First-principles data

r2SCAN gives AgCuIn4 (I422) (remark: doubtful: it includes the strain energy of another functional's geometry) a formation energy of -0.02 eV per atom.
PET-OMat-S+D3(BJ) (machine-learned potential) predicts that TiSiC2 (P3m1) has a formation energy of -0.15 eV per atom.
PBEsol gives Pb<sub>3</sub>Si<sub>5</sub>C<sub>4</sub>Ge<sub>4</sub> (Pm) a formation energy of 0.45 eV per atom.
PBEsol gives CdP<sub>2</sub>O<sub>6</sub> (C2/m) a formation energy of -1.79 eV per atom.
revPBE gives the scandium indium nitride Sc<sub>3</sub>InN<sub>4</sub> (R-3m) a formation energy of -1.41 eV per atom.
revPBE gives Mn3Co4Ni (Amm2) (remark: doubtful: it includes the strain energy of another functional's geometry) a formation energy of 0.15 eV per atom.
MACE-MPA-0 (machine-learned potential) predicts that the strontium zinc hafnium oxide SrZnHf<sub>2</sub>O<sub>6</sub> (P4/mmm) has a formation energy of -2.84 eV per atom.
In the lab, Cs2S (Pnma) shows a formation enthalpy of -360 kJ/mol (298 K). PBE+D3 predicts that Cs2S (P63/mmc) has a formation energy of -1.09 eV per atom.
As measured, Si3N4 (P63/m) has a formation enthalpy of -828 kJ/mol, or -1.226 eV/atom (powder, 298.15 K, fluorine combustion calorimetry). PBEsol+D3 gives beta-Si<sub>3</sub>N<sub>4</sub> (remark: doubtful: it includes the strain energy of another functional's geometry) a formation energy of -1.44 eV per atom.
SevenNet-0 (machine-learned potential) gives the Ti-Zn compound TiZn<sub>2</sub> (P6<sub>3</sub>/mmc) a formation energy of -0.21 eV per atom.
PBEsol predicts that Ga<sub>4</sub>P<sub>3</sub>As (Amm2) (remark: doubtful: it includes the strain energy of another functional's geometry) has a formation energy of -0.37 eV per atom.
PBEsol gives Mg<sub>4</sub>SSe<sub>3</sub> (P3m1) a formation energy of -1.27 eV per atom.